Calculated properties

GGA-PBE run on CdPd3O4 (No. 223) finished: theoretical density = 8.36 g/cm3, ΔE vs. competing phases = 8 meV/atom, atomisation energy per atom = 3.63 eV/atom, total density of states (TDOS) at EF = 0.17 per eV per atom
r²SCAN run on KNaCo2O4 (No. 82) finished: E_form = -1.43 eV/atom
r²SCAN run on RbTlTe2 (No. 140) finished: computed VBM–CBM gap = 0.46 eV
GGA-PBE run on K3NbSe4 (No. 114) finished: theoretical density = 3.20 g/cm3, ΔE vs. competing phases = 19 meV/atom, atomisation energy per atom = 3.63 eV/atom
GGA-PBE run on La3Al2Si2O5 (No. 65) finished: E_form = -2.37 eV/atom
r2SCAN+rVV10 run on PaTcP (No. 194) finished: E_form = -0.84 eV/atom
r2SCAN+rVV10 run on Ag2HgSiTe4 (No. 121) finished: E_form = -0.10 eV/atom
HSE run on BaAlSiH (No. 164) finished: computed direct band gap = 0.48 eV
GGA-PBE run on ordered MgIn2.5Ga0.5 (No. 123) finished: cell volume per atom = 24.3 Å³ per atom
HSE run on NaRhF6 (No. 119) finished: computed direct band gap = 2.29 eV, theoretical density = 3.16 g/cm3
derived from diffusion Monte Carlo on cohesion (with LDA's fixed nodes, against r2SCAN+rVV10) run on Ca2Si (No. 225) finished: downward DMC correction to the cohesive energy = 0.40 eV/atom
HSE06 with spin-orbit coupling run on Th3As4 (No. 220) finished: HSE06 direct–fundamental gap difference including SOC = 0.20 eV, HSE06 energy gap without minus with spin-orbit interaction = 0.16 eV
r2SCAN+rVV10 run on Pd3Bi2S2 (No. 199) finished: cell volume per atom = 20.7 Å³ per atom
r²SCAN run on MgNiPb (Pnma), no spin finished: theoretical density = 8.21 g/cm3, atomisation energy per atom = 3.15 eV/atom, total density of states (TDOS) at EF = 0.466 per eV per atom
r2SCAN+U run on Hg2Ni3F15 (No. 1) finished: net magnetic moment μ = 0.15 Bohr magnetons per atom
r2SCAN+rVV10 run on GdBiTe (I4/mmm) finished: cell volume per atom = 30.0 Å³ per atom
r2SCAN+U run on MnFeF6 (No. 2) finished: theoretical density = 3.73 g/cm3, ΔE vs. competing phases = 22 meV/atom
r2SCAN+rVV10 run on MnZn2As2 (No. 25) finished: maximum on-site magnetic moment = 4.09 Bohr magnetons, magnetisation μ0M = 0.00 T, lowest energy among non-FM spin configurations, referenced to FM = -214.4 meV per magnetic atom
rev-vdW-DF2 run on CuBr-IV finished: E_form = -0.24 eV/atom; vs experiment: CuBr (F-43m): formation enthalpy = -25 kcal/mol (298 K)
HSE run on ordered In0.75Ga0.25Br (No. 63) finished: computed VBM–CBM gap = 1.41 eV
r²SCAN run on NaBa2IrO6 (Fm-3m) finished: net magnetic moment μ = 0.00 Bohr magnetons per atom
HSE run on Ba3Lu4O9 (R3) finished: net magnetic moment μ = 0.00 Bohr magnetons per atom
PET-MAD, harmonic (on a structure that the potential relaxed and DFT didn't) run on LuBiF6 (No. 174) finished: MLIP-predicted lowest ω_opt(Γ) (< 0 if imaginary) = 76 cm^-1, maximum phonon frequency at Γ from a machine-learned interatomic potential (no NAC) = 445 cm^-1, lowest phonon frequency at cell-doubling wavevectors from a machine-learning potential (negative if imaginary) = 35 cm^-1, frequency of the most unstable phonon mode with a machine-learned interatomic potential (negative, or 0 if all modes are stable) = 0 cm^-1, highest phonon frequency from a machine-learned interatomic potential = 451 cm^-1, average phonon frequency from a machine-learning interatomic potential = 240 cm^-1
GGA-PBE run on Sr2NH (R-3m) finished: net magnetic moment μ = 0.00 Bohr magnetons per atom
r2SCAN+U run on CdV2O4 (No. 88) finished: maximum on-site magnetic moment = 1.54 Bohr magnetons, magnetisation μ0M = 0.00 T, lowest energy among non-FM spin configurations, referenced to FM = -1 meV per magnetic atom; vs experiment: CdV2O4 (I41/amd): ordered moment = 1.19 μB (powder, for V)
r²SCAN run on Cs2ZnCoO4 (Cmc21) finished: theoretical density = 4.88 g/cm3, ΔE vs. competing phases = 37 meV/atom, atomisation energy per atom = 3.84 eV/atom
r²SCAN run on RbAu3Sn2 (No. 15) finished: cell volume per atom = 28.7 Å³ per atom
HSE06 with spin-orbit coupling run on CaMgCu2As2 (No. 129) finished: HSE06 direct–fundamental gap difference including SOC = 0.00 eV, HSE06 energy gap without minus with spin-orbit interaction = 0.08 eV
GGA-PBE run on CrNiP8 (No. 163) finished: cell volume per atom = 14.1 Å³ per atom
r2SCAN+rVV10 run on SiAs2 (No. 164) finished: E_form = 0.16 eV/atom; vs experiment: SiAs2 (Pbam): formation enthalpy = -11.1 kJ/mol, or -0.03835 eV/atom (298 K, direct synthesis drop calorimetry)
r2SCAN+U run on Ac2Ni2O5 (No. 123) finished: theoretical density = 8.92 g/cm3
HSE run on Cs2K4S3 (P6322) finished: computed VBM–CBM gap = 3.22 eV